DFT results

We ran r²SCAN on MgNi2FeN in P4/mmm and found that its atomic volume is 11.2 Å³ per atom.
We ran HSE on ordered Sn0.25Si0.75 in R3m and found that its atomic volume is 23.5 Å³ per atom.
When zirconium monocarbide in P6/mmm is calculated with LDA, the atomic volume is 13.1 Å³ per atom. When ZrC (Fm-3m) is measured, the volume is 12.98 Å³/atom (298 K, diffraction).
We ran HSE on MoIr3 in P63/mmc and found that its atomic volume is 14.1 Å³ per atom. Experimentally, it has a volume of 14.29 Å³/atom (diffraction).